DFT results

HSE06 run on Mg7Y2S10 in No. 2 finished: magnetization M = 0.00 μB per atom
r2SCAN run on V2ZrLi2O5 in No. 15 finished: largest atomic magnetic moment = 1.98 μ_B, saturation magnetization = 0.00 T, energy by which FM order is favored over the best competing order = -297.3 meV per magnetic atom
HSE06 run on RbScO2 in R-3m finished: volume per atom = 14.6 A^3/atom [expt.: RbScO2 (P63/mmc): volume = 14.63 Å³/atom (diffraction)]
r2SCAN run on TlNb3 in No. 223 finished: magnetization M = 0.00 μB per atom
r2SCAN run on LiGeBO4 in No. 82 finished: volume per atom = 9.9 A^3/atom [expt.: volume = 9.99 Å³/atom (diffraction)]
r2SCAN run on NiPt6Si in Fm-3m finished: E_form = -0.22 eV atom⁻¹
HSE06 run on K5RbS3 in No. 119 finished: computed E_g (direct) = 3.32 eV
r2SCAN+rVV10 run on NiS2 in No. 61 finished: volume per atom = 16.1 A^3/atom [expt.: NiS2 (Pa-3): volume = 15.24 Å³/atom (135 K, diffraction)]
r2SCAN+U+rVV10 run on FeHgI4 in No. 82 finished: computed E_g (direct) = 2.03 eV
r2SCAN run on Cs2PbBiAs in C2/m finished: volume per atom = 46.9 A^3/atom
r2SCAN+rVV10 run on Bi4Mg3Ba3 in No. 220 finished: computed band gap = 0.66 eV
r2SCAN+U run on NiMnO5P in No. 15 finished: volumetric mass density = 4.31 g/cm³